DFT results

AgGaSe2 (P-4m2)
functional: rev-vdW-DF2
remark: without LO-TO splitting
highest optical phonon frequency at Γ: 226 1/cm
experiment: AgGaSe2 (I-42d): highest zone-centre phonon = 252 cm⁻¹ (by infrared spectroscopy)

Pt2CuZn intermetallic (Pmm2)
functional: DFT (PBEsol)
remark: without LO-TO splitting
highest optical phonon frequency at Γ: 218 1/cm

Br5ClCs2Li4 (I-42m)
functional: DFT (PBEsol)
remark: without LO-TO splitting
highest optical phonon frequency at Γ: 377 1/cm

Cs2SrCdBi2 intermetallic (P-4m2)
functional: DFT (r2SCAN)
remark: without LO-TO splitting
highest optical phonon frequency at Γ: 138 1/cm

Ca2MgSe3 (P-3m1)
functional: SevenNet-0 (machine-learned potential)
remark: without LO-TO splitting
highest optical phonon frequency at Γ: 252 1/cm

NbO10P2Sb (P4mm), +1.6% biaxial strain in the (001) plane
functional: DFT (r2SCAN)
remark: without LO-TO splitting
highest optical phonon frequency at Γ: 1129 1/cm

Ba2HfZrO6 (Fm-3m), -3% biaxial strain in the (001) plane, other dimensions held
functional: hybrid DFT (HSE06)
remark: without LO-TO splitting
highest optical phonon frequency at Γ: 912 1/cm

MoRu2Cu intermetallic (I4/mmm)
functional: DFT (PBEsol)
remark: without LO-TO splitting
highest optical phonon frequency at Γ: 228 1/cm

ordered In0.75Al0.25As (R3m), +2.4% uniaxial strain along [11-20], other dimensions held
functional: PET-OMat-S+D3(BJ) (machine-learned potential)
remark: without LO-TO splitting
highest optical phonon frequency at Γ: 346 1/cm

Ta2Si (I4/mcm)
functional: DFT (LDA)
remark: without LO-TO splitting
highest optical phonon frequency at Γ: 449 1/cm

TaFe4Pd (F-43m)
functional: DFT (PBEsol)
remark: without LO-TO splitting
highest optical phonon frequency at Γ: 375 1/cm

CMoNbSn (P-3m1)
functional: PET-MAD-S 1.6 (machine-learned potential)
remark: without LO-TO splitting
highest optical phonon frequency at Γ: 568 1/cm